Simulation summary

With HSE, we obtain for the (110) surface of TiV2Ir (F-43m) (4.3 Å film) a work function of 4.5 eV.
With GGA-PBEsol, we obtain for the neutral Va_Cu defect (next to 11 Cu and 1 Sb) in Cu8Sb (I4/mmm) (27-site supercell) a density of states within about 0.4 eV of the Fermi level of 0.320 states/eV per atom.
Calculations on the As_Ge defect (site 3 of 7) in Sn3Ge7Si2 (Cm) (substituted fraction x = 1/21) with r²SCAN yield a lattice constant a of 13.76 Å, a lattice constant b of 4.173 Å, a lattice constant c of 11.70 Å, a mean distance from the doped site to its 4 nearest neighbours of 2.563 Å and a change in volume per atom of 0.616 %.
Calculations on a (1 0 0) slab of YScCu (P4/nmm) (11.1 Å thick film) with HSE (remark: doubtful: it includes the strain energy of another functional's geometry) yield a surface energy of 1.2 J/m2.
With r²SCAN, we obtain for a (11-20) slab of CrCdO6I (P312) (10.2 Å thick film) (remark: not the ground state) a surface energy of 0.8 J/m2.
With PBEsol+D3(BJ), we obtain for a (1 0 0) slab of Bi3InSe6 (Cmc2_1) (11.5 Å thick film) an ionization potential of 4.9 eV.
With r2SCAN-L, we obtain for the Ga_Al defect in VAl12 (Im-3) (substituted fraction x = 1/24) (remark: doubtful: it includes the strain energy of another functional's geometry) a substitution energy of 0.1 eV.
Calculations on monazite-type lanthanum vanadate with DD-r2SCANH yield a calculated widest gap near the Fermi level of 6.261 eV and a calculated gap between filled and empty levels of 6.261 eV. When it is measured, the band gap is 3.4 eV (monoclinic monazite, powder, 300 K, diffuse reflectance).
With HSE, we obtain for germanium diselenide (Fdd2) a calculated widest gap near the Fermi level of 2.569 eV and a calculated gap between filled and empty levels of 2.569 eV. In experiments on GeSe2 (amorphous), the optical gap is 2.1 eV (298 K).
With HSE, we obtain for MnFe6Pt2Ni (P4mm) a density of states within about 0.4 eV of the Fermi level of 0.424 states/eV per atom, a spin polarisation near the Fermi level of -46.71 % and a largest spin moment on one atom of 3.968 μB.
With r²SCAN, we obtain for a neutral C interstitial in Zr8CO3 (C2/m) (36-atom cell) a largest shift of a host atom of 0.148 Å.
Calculations on a (1 1 0) slab of PtZnIn (F-43m) (4.3 Å thick film) with r²SCAN yield a surface energy of 1.0 J/m2.